crystal  space group  case  lab value  functional  result
intermetallic DyPtAu(30-32) surface  P-62m  -  -  r²SCAN  work function 3.76 eV
CuIr2O6  P42/mnm  -  -  r2SCAN+U+rVV10  magnetic moment 0.00 μB per atom
BeSi(AsO4)2  P-4  -  -  diffusion Monte Carlo on cohesion (with LDA's fixed nodes)  cohesive energy by diffusion Monte Carlo 5.11 eV per atom
intermetallic ScRhCu2  P4  -  -  r²SCAN  density 7.93 g/cm³; energy above competing phases 115 meV/atom; cohesive energy 4.74 eV/atom; states at Fermi level 0.31 per eV per atom
SrSn2Se5  Pccn  -  -  r²SCAN  formation energy -0.87 eV per atom
SiO2  R-3  -  SiO2 (hexagonal): density 2650 kg/m³, or 2.65 g/cm³ (298 K)  derived from the RPA on the volume (on r2SCAN's orbitals)  density by the RPA 1.89 g/cm³
barium strontium indium selenide (BaSrIn2Se5)  Cmc2_1  -  -  r²SCAN  volume 28.8 Å³ per atom
chromium vanadium oxide (CrV3O8)  P-1  -  -  r2SCAN+U  largest atomic moment 2.35 μB; magnetisation 0.43 T; lead of parallel spins over the best other order 8 meV per magnetic atom
TiW2Ni  P4/nmm  compare: mixture  -  BEEF-vdW  formation energy in BEEF-vdW -0.190 eV per atom; spread of the formation energy over BEEF-vdW's ensemble 0.025 eV per atom; spread of the energy above the mixture of its competing phases 10 meV per atom; share of the ensemble in which it lies below the mixture of its competing phases 0.00 %
iron niobium oxide (Fe2Nb4O13)  C2/m  -  -  HSE06  magnetic moment 0.00 μB per atom
sodium indium sulfide (NaInS2)  P-4m2  -  NaInS2 (R-3m): volume 20.76 Å³/atom (diffraction)  HSE06  volume 26.7 Å³ per atom
iron vanadium oxide (Fe2VO5)  C2/c  -  -  HSE06  largest atomic moment 3.99 μB; magnetisation 0.00 T; lead of parallel spins over the best other order -67 meV per magnetic atom